SnSiC2 in P3m1 (+3% uniaxial strain along [1-100]) was studied in GLLB-SC, where its conduction-band effective mass equals 0.41 m₀.

trigonal Se in P3221 was studied in r2SCAN+rVV10, where its cell volume per atom equals 26.8 Å³ per atom. Experimentally, it has a volume of 27.10 Å³/atom (diffraction).

A two-dimensional crystal of zirconium tin selenide (ZrSnSe4) was studied in DFT (LDA), where its E_form equals -0.72 eV atom⁻¹.

Sn3TiS4Se4 in P-3m1 was studied in DFT (LDA) (remark: doubtful: the gap is so narrow that the bands may be inverted), where its conduction-band effective mass equals 0.39 m₀.

Within DFT-PBE, HInO2 in Pmn21 is found to have a bulk modulus B of 114 GPa.

rubidium tantalum oxide (RbTaO3) in R3m was studied in DFT-PBE, where its cell volume per atom equals 13.7 Å³ per atom. As measured, RbTaO3 (C2/m) has a volume of 16.53 Å³/atom (diffraction).

Within EAM (force field), Al in Im-3m (remark: doubtful: the cell is unstable against strain in DFT) is found to have a C11 of 70.20 GPa, a C12 of 72.53 GPa and a C44 of 29.96 GPa.

strontium ruthenium tin oxide (Sr3Ru2SnO9) in P4/mmm (+2% biaxial strain in the (110) plane, other dimensions held) was studied in DFT-PBE, where its spin polarization P close to the Fermi level equals -19.37 %, its max. atomic spin moment ms equals 1.482 Bohr magnetons and its mean in-plane stress (negative in compression) equals 6.477 GPa.

Within DFT-PBEsol, Cu2Mn2AsSb in P4mm (+2.4% uniaxial strain along [001]) (remark: not the ground state) is found to have a cell volume per atom of 15.2 Å³ per atom.

Within SevenNet-l3i5+D3(BJ) (machine-learned potential), CeCuGeH in P-3m1 is found to have a Hill-averaged shear modulus GH of 42.98 GPa, a Young's modulus (Voigt–Reuss–Hill average) of 113.8 GPa, a C11 of 192.2 GPa, a C12 of 87.28 GPa, a C13 of 81.06 GPa and a C33 of 118.8 GPa.

copper indium gallium oxide (Cu2InGaO4) in C2/m (at 5 GPa) was studied in mBJ, where its conduction-band effective mass equals 0.56 m₀.

Within revPBE, Cu3NbSe3S in R3m is found to have an E_form of -0.54 eV atom⁻¹.

chalcopyrite CuInSe2 (at 1 GPa) was studied in DFT-HSE06, where its calculated bandgap equals 0.66 eV. Experimentally, CuInSe2 (chalcopyrite, I-42d) at ambient pressure has a band gap of 1.0 eV (298 K).

GeSi2O6 in C2 (-0.8% uniaxial strain along [001]) was studied in rigid-ion Morse (force field), where its E_strained − E_unstrained equals 0.208 meV atom⁻¹ and its longitudinal stress in uniaxial tension (+) or compression (−) equals -0.590 GPa.

Within DFT (LDA), tungsten sulfide (WS2) in P63/mmc (-1.5% uniaxial strain along [1-100]) (remark: doubtful) is found to have a conduction-band effective mass of 0.47 m₀.

Within rev-vdW-DF2, AlBN2 in P-6m2 is found to have a cell volume per atom of 12.4 Å³ per atom.